[BEEF-vdW] AsP in R3̄m, sheet, number of layers: 1: calculated lowest direct bandgap = 2.234 eV [experiment: bulk AsP (alloy, Cmce): band gap = 0.23 eV (FTIR absorption)]